Computed values

crystal; symmetry; case; method; remark; result; lab value
Al1 Na1 Si1; P4/nmm, #129; (100) surface plane, thickness t = 4.1 Å; r²SCAN; -; ionization potential 3.3 eV; -
MoSeS (molybdenum sulfoselenide); C2/m, #12; two-dimensional (2D) nanosheet, 2L; r2SCAN+D3(BJ); -; energy of cleavage 0.5 J/m2; -
Al1 Cu1; -; film, in (110) orientation,, ~10 Å thick; GGA-PBE; -; "a 3.437 Å; lattice constant b 3.974 Å; mean nearest-neighbour distance 2.601 Å; height difference Δz between the highest and lowest atoms 8.179 Å"; -
Bi1 Sb1 Se1 Te2; R3m, #160; -; HSE06@PBE; doubtful: the gap is so narrow that the bands may be crossed or inverted; calculated band gap 0.0 eV; -
chalcopyrite silver selenogallate; I-42d, #122; (110) surface plane, thickness t = 6.4 Å; AM05; -; ionization potential 5.7 eV; -
PbSnI4; R-3m; Bi substituting for Sn, 1 in 4; PBEsol+D3; doubtful: the moment doesn't fit the electron count, so bands are partly filled on this k-mesh; "total spin moment per cell 0.554 μB; maximum site-projected spin moment 0.322 μB"; -
ordered Mg0.25Zn0.75GeO3; C2, #5; -; r²SCAN; -; calculated band gap 2.7 eV; -
ordered WSe1.5Te0.5; C2/m, #12; two-dimensional (2D) nanosheet, 1L; r2SCAN+D3(BJ); -; energy of cleavage 0.4 J/m2; -
Mn1 Rb1 Sb1; P4/nmm, #129; (100) surface plane, thickness t = 6.9 Å; GGA-PBEsol; not the ground state; "DOS near EF (about ±0.2 eV) 0.586 states/eV per atom; spin polarization P close to the Fermi level 63.10 %; maximum site-projected spin moment 2.984 μB"; -
Cd2 Hg1 S2 Te1; P3m1, #156; -; GGA-PBEsol; -; "a 4.286 Å; unit cell dimension c 10.55 Å"; -
ordered Cs0.5Rb0.5Cl; P-3m1, #164; (10-10) surface plane, thickness t = 16.0 Å; PET-OMAD-S (machine-learned potential); -; E_surf 0.2 J/m2; -
ordered InP0.4As0.6; R3m, #160; (11-20) surface plane, thickness t = 4.3 Å; r²SCAN; -; calculated minimum vertical band gap 1.964 eV; InP0.4As0.6 (alloy, F-43m): band gap = 0.79 eV (film, 77 K, photoluminescence)
ordered Ta0.5Nb0.5C; P-6m2, #187; (11-20) surface plane, thickness t = 7.4 Å; PBE+SOC; -; DOS near EF (about ±0.2 eV) 0.527 states/eV per atom; -
altaite (lead monotelluride); -; neutral missing tellurium atom, 32-atom simulation cell, Te-rich chemical potentials; GGA-PBEsol; -; formation energy E_f 2.1 eV; -
Cu1 K1 S4 Y2; Cmcm, #63; -; PET-OMAD-S (machine-learned potential); -; E_f -1.7 eV/atom; -
H1 Si3; P-3m1, #164; two-dimensional (2D) nanosheet, 2L; rev-vdW-DF2; -; ionization potential 4.8 eV; -
ordered Sn0.125Ge0.875Se0.625S0.375; Pm, #6; -; HSE06@PBE; -; calculated band gap 1.3 eV; -
MnP-type platinum monosilicide; -; -; GGA-PBEsol; -; E_f -0.7 eV/atom; formation enthalpy = -120 kJ/mol (298.15 K)
AgGaO2; P3m1; -; GGA-PBE; doubtful; DOS near EF (about ±0.2 eV) 0.160 states/eV per atom; -
ordered Sn0.5Ge0.5; Pmma, #51; (001) surface plane, H-terminated 6.3 Å slab; rVV10; -; electron affinity 4.7 eV; -
ordered Hg0.5Zn0.5Se; P3m1, #156; antimony dopant on a selenium site (next to 3 Hg and 1 Zn), site fraction 1/16; r²SCAN; doubtful: the moment doesn't fit the electron count, so bands are partly filled on this k-mesh; "total spin moment per cell 0.654 μB; maximum site-projected spin moment 0.128 μB"; -
Ag1 As4 Co1; P21/c, #14; (010) surface plane, thickness t = 6.0 Å; GGA-PBE; -; "mean nearest-neighbour distance 2.331 Å; geometric slab thickness excluding atomic radii 3.994 Å; shortest interatomic contact 2.299 Å"; -
Bi1 Sb1 Te3; P2/m, #10; two-dimensional (2D) nanosheet, 2L; PBE+D3; doubtful; energy of cleavage 0.3 J/m2; -
Mn1 Se2 Zn1; R3m, #160; -; GGA-PBE; not the ground state; maximum site-projected spin moment 4.644 μB; -